formula & symmetry & case & experiment & method & remark & result \\
\hline
MgZn2O3 & Cm & - & - & DFT (PBE) & doubtful: the differences between the cells may be largely numerical noise or rounding & mean electron effective mass 0.23 electron masses \\
cubic perovskite CsCdF3 & Pm-3m & - & - & SCAN & - & formation energy -2.72 eV per atom \\
Mg2SiO4 & P-3m1, #164 & ε_[0001] = +1%, uniaxial & unstrained Mg2SiO4 (forsterite, Pnma): band gap 8.7 eV (300 K, normal-incidence specular reflectance) & DFT (LDA) & - & calculated band gap 4.82 eV \\
cuprite (Cu2O) & - & (001) plane strained biaxially by -1.2% & unstrained Cu2O (cuprite, Pn-3m): highest zone-centre phonon 605 cm⁻¹ (single crystal, infrared reflectance with Kramers-Kronig transformation) & MACE-MPA-0 (machine-learned potential) & without LO-TO splitting & highest zone-center phonon frequency 606 cm⁻¹ \\
cubic HfO2 & Fm-3m & - & HfO2 (phase not stated): formation enthalpy -1113 kJ/mol (298 K) & DFT (PBE) & doubtful: it includes the strain energy of another functional's geometry & formation energy -3.54 eV per atom \\
Li2CdTa2O7 & I4/mmm, #139 & - & - & DFT (PBEsol) & - & formation energy -2.41 eV per atom \\
ordered CoGe0.25Si0.75 & P2_1, #4 & +3.6% [010] uniaxial strain, lateral dimensions fixed & - & DFT (r2SCAN) & - & calculated band gap 0.00 eV \\
Li2CO3 & C2/m, #12 & - & Li2CO3 (C2/c): volume 9.74 Å³/atom (diffraction) & DFT (PBE) & - & volume 9.4 Å³ per atom \\